With GGA-PBEsol, we obtain for Hf<sub>2</sub>ZrGa<sub>3</sub>Al<sub>6</sub> (Fmmm) (under biaxial strain of +1.6% in the (001) plane) a wavenumber of the lowest-lying optical phonon at the Brillouin zone centre (negative if imaginary) of 70.71 1/cm.
Experimentally, AgAlSe2 (chalcopyrite, I-42d) at ambient pressure has a band gap of 2.55 eV. With HISS+SOC, we obtain for chalcopyrite silver aluminium diselenide (I-42d) (at 0.5 GPa) a calculated band gap of 2.76 eV.
Calculations on Cu<sub>2</sub>ZnZrSe<sub>4</sub> (I-4) with GGA-PBEsol yield a cell volume per atom of 22.5 A^3/atom.
With r2SCAN meta-GGA, we obtain for EuBi2O4I (P4/mmm) a magnetic moment of 0.75 μB/atom.
Calculations on TiNb<sub>5</sub>W<sub>2</sub>Al<sub>4</sub> (I4mm) (strained +1.2% in shear between [110] and [001]) with r2SCAN meta-GGA (remark: without LO-TO splitting) yield a maximum zone-center phonon frequency (no LO-TO splitting) of 336 1/cm.
With PET-OMAD-S (machine-learned potential), we obtain for AlB<sub>3</sub>N<sub>3</sub>As (R3m) (remark: without LO-TO splitting) a maximum zone-center phonon frequency (no LO-TO splitting) of 1120 1/cm.
Calculations on Ti3Ni (P4/mmm) with GGA-PBEsol yield a room-temperature resistivity of 46.1 uOhm cm.
With r2SCAN+D3(BJ), we obtain for Pb2CdI6 (P-31m) (-2.25% biaxial strain in the (0001) plane) a cell volume per atom of 40.0 A^3/atom.
Calculations on Ca2MnO3 (P-3m1) with optB88-vdW yield a magnetic moment of 0.83 μB/atom.
With HSE06 hybrid DFT, we obtain for Ni<sub>2</sub>CuAl<sub>4</sub> (I4/mmm) a cell volume per atom of 13.5 A^3/atom.
Calculations on B<sub>2</sub>NP (P-4m2) (at 4 GPa) with PET-OMAD-S (machine-learned potential) yield a direction-averaged lattice contribution to the thermal conductivity at 300 K of 105.7 W/m·K, a phonon thermal conductivity κ<sub>ph</sub> in the plane normal to c at 300 K of 108.1 W/m·K, a c-axis lattice thermal conductivity at 300 K of 100.8 W/m·K and an isotropic average of the lattice thermal conductivity tensor at 300 K in the absence of isotopic disorder of 112.8 W/m·K.
In the lab, unstrained TiAg (P4/mmm) shows a volume of 17.17 Å³/atom (diffraction). With BEEF-vdW, we obtain for B11 TiAg (P4/nmm) (+2.4% uniaxial strain along [110]) a cell volume per atom of 17.9 A^3/atom.
With HSE06 hybrid DFT, we obtain for MgHg<sub>2</sub>S<sub>3</sub> (Cc) (uniaxially strained by +1.2% along [010]) a maximum first-shell Hg–neighbour separation r<sub>max</sub> of 2.567 Å and an average strain perpendicular to the loading direction of -0.419 %.
Calculations on Al<sub>5</sub>PBi<sub>2</sub>Sb<sub>2</sub> (R3m) with r2SCAN meta-GGA (remark: without LO-TO splitting) yield a maximum zone-center phonon frequency (no LO-TO splitting) of 418 1/cm.
With r2SCAN meta-GGA, we obtain for Ti<sub>6</sub>Ga<sub>2</sub>N (P-3m1) a cell volume per atom of 14.7 A^3/atom.
Calculations on Cs<sub>5</sub>AuO<sub>2</sub>S (P4/mmm) with SevenNet-l3i5 (machine-learned potential) yield a heat of formation of -0.99 eV/atom.
With HSE06 hybrid DFT, we obtain for NiSn<sub>4</sub> (I4/mmm) (under biaxial strain of -1.2% in the (001) plane) a DOS near E<sub>F</sub> (about ±0.2 eV) of 0.382 states/eV per atom and a half-trace of the in-plane stress tensor (compression negative) of -2.141 GPa.
With RPA@r2SCAN, we obtain for SiTeS (Ima2) (remark: doubtful: the cell and its end members may not have kept one structure) a mixing energy relative to SiS<sub>2</sub> and SiTe<sub>2</sub> in the Ibam structure of 35.77 meV/atom.
Calculations on KAgTe (P6<sub>3</sub>/mmc) with GGA-PBEsol yield a wavenumber of the lowest-lying optical phonon at the Brillouin zone centre (negative if imaginary) of 35.96 1/cm.
With GGA-PBEsol, we obtain for In4GaBP6 (C222) an average electron effective mass of 0.10 m_e.
Calculations on KZn2BO3Cl2 (#155) (+1.5% biaxial strain in the (0001) plane, other dimensions held) with SevenNet-l3i5 (machine-learned potential) yield a strain energy per atom of 3.567 meV/atom and a half-trace of the in-plane stress tensor (compression negative) of 1.723 GPa.
Measurements on unstrained CaZnOS (P63mc) find a band gap of 4.27 eV (powder, diffuse reflectance). With SCAN0, we obtain for CaZnOS (P63mc) (+0.75% uniaxial strain along [11-20]) a calculated lowest direct bandgap of 5.033 eV.
With HISS, we obtain for CaZnAl (P-62m) a calculated band gap of 0.00 eV.
With PBEsol+DMFT, we obtain for Rh<sub>2</sub>PtNiAl<sub>4</sub> (R-3m) (strained +3% in shear between [1-100] and [0001]) a largest persistent d-electron local moment in the paramagnet of 0.118 μ_B, a maximum short-time (τ = 0) d-shell moment of 1.100 μ_B and a quasiparticle mass renormalization of 1.157.